First-principles data

DFT-PBEsol gives SrMgZn (space group #129) a density of states within about 0.2 eV of the Fermi energy of 0.683 states/eV per atom, a G_Hill of 16.00 GPa, a Young's modulus (Voigt–Reuss–Hill average) of 40.91 GPa, a C11 of 46.55 GPa, a C12 of 22.76 GPa and a C13 of 24.45 GPa.
DFT-PBEsol predicts that TiSiO4 (space group F-43m) has a conduction-band effective mass of 3.62 m₀.
DFT-PBEsol gives RbCsIn₂Se₄ (space group #187) a θD from the mean sound velocity of 197.0 K.
DFT-HSE06 gives TaRhCo (space group #194) a C33 of 467.0 GPa, a C44 of 72.63 GPa, a Voigt-Reuss-Hill Poisson ratio ν_VRH of 0.334, a vL (polycrystal) of 5.450 km s⁻¹, a vt (polycrystal) of 2.719 km s⁻¹ and a θD from the mean sound velocity of 381.6 K.
In the lab, Al0.75Ga0.25N (alloy, wurtzite, P63mc) shows a band gap of 5.25 eV (film, 300 K, deep-UV photoluminescence). WC predicts that GaAl3N4 (space group Amm2) has a calculated minimum vertical band gap of 3.199 eV.
DFT-PBEsol predicts that CsRbAuBr (space group #216) has a min. optical phonon freq. at Γ (imag. as negative) of 49.41 1/cm, a ⟨ε∞⟩ of 3.962, a directionally averaged long-wavelength refractive index of 1.991 and a refractive index difference ne − no of 0.000.
OFR2 predicts that HfTiSn (space group #107) has a volume per atom of 20 Å3/atom.
rVV10 gives TeOBr₂ (space group #29) (remark: without LO-TO splitting) a highest phonon wavenumber at q = 0 (without LO–TO splitting) of 625 1/cm.
DFT-PBEsol gives Mg₂ScPd (space group #216) a ρ(300 K) of 27 μΩ·cm.
PET-OMAD-S (machine-learned potential) predicts that NaGeP (space group R3m) has a G_Hill of 26.15 GPa, a Young's modulus (Voigt–Reuss–Hill average) of 64.23 GPa, a C11 of 100.5 GPa, a C12 of 18.67 GPa, a C13 of 16.28 GPa and a C33 of 60.79 GPa.
HISS predicts that TaGa₂Al₃ (space group #115) (on the lattice of HfGa2Al3) has a min. optical phonon freq. at Γ (imag. as negative) of 99.07 1/cm.
PET-OMAD-S (machine-learned potential) gives W₅TiAl₂ (space group #115) a G_Hill of 108.6 GPa, a Young's modulus (Voigt–Reuss–Hill average) of 279.9 GPa, a C11 of 426.5 GPa, a C12 of 123.3 GPa, a C13 of 121.9 GPa and a C33 of 398.5 GPa.
DFT-PBEsol predicts that KBiTi2O6 (space group P4mm) has a min. optical phonon freq. at Γ (imag. as negative) of 65.15 1/cm.
SOGGA gives KAgMgSeS (space group P-1) a hole effective mass (harmonic mean over directions) of 0.643 m₀.
r2SCAN+SOC gives Zn₂Ge₂P₃Bi (space group #5) a conduction-band effective mass of 0.09 m₀.
DFT-r2SCAN gives MnGa2Se4 (space group I-4) a net spin moment of 0.7 μB per atom.